Computed values

RuCoGeSi (space group P2₁); GGA-PBEsol; N(E) within ~0.2 eV of EF 0.498 states/eV per atom; spin polarization near the Fermi level -18.50 %; maximum local spin moment 0.705 Bohr magnetons
ordered Sn₀.₂₅Si₀.₇₅O₂ (space group Immm); BLYP+D3; theoretical maximum bandgap in the neighbourhood of the Fermi energy 3.652 eV; theoretical HOMO-LUMO energy gap ΔEHL 3.652 eV
Zr₃O (space group P6₃22), neutral C interstitial, 24-atom cell, O-rich; MACE-MPA-0 (machine-learned potential); energy of formation -1.66 eV
Mg2GeSiN4 (space group Pc), neutral N vacancy (site 3 of 4), 32-atom cell, from the pure elements; revTPSS (remark: doubtful: it includes the strain energy of another functional's geometry); energy of formation 3.95 eV
Hf3ZrSi4S4 (space group I4mm); PET-MAD-S 1.6+D3(BJ) (machine-learned potential); formation energy per atom -1.39 eV atom⁻¹
ZrSn₂ (space group Fddd); r²SCAN; N(E) within ~0.2 eV of EF 0.337 states/eV per atom
PtPdSi₂ (space group P2₁/m); GGA-PBE; lattice parameter a 5.641 angstrom; cell length b 3.561 angstrom; c lattice constant 6.062 angstrom
FeS₂, film with its surfaces parallel to the (001) planes, about 8 Å thick, with Te for the outermost S; DFT-LDA (remark: doubtful); thickness t measured between outermost atomic centres 7.491 angstrom; nearest-neighbour distance from a substitution site to the rest of the slab 2.423 angstrom
SnSSe (space group P2/m); PBE+D3(BJ); average layer spacing d_avg 5.928 angstrom
CuAl2-type AgIn₂; PW91 (remark: doubtful: it includes the strain energy of another functional's geometry); formation energy per atom -0.02 eV atom⁻¹
AuCd (space group R-3m); AM05; average volume per atom 18.0 Å^3/atom; vs expt.: AuCd (Pm-3m): volume 18.30 Å³/atom (diffraction)
LaYTa2O8 (space group C2), Nb substituting for Ta (site 2 of 2), 1 in 8; B3LYP; theoretical maximum bandgap in the neighbourhood of the Fermi energy 5.727 eV; theoretical HOMO-LUMO energy gap ΔEHL 5.727 eV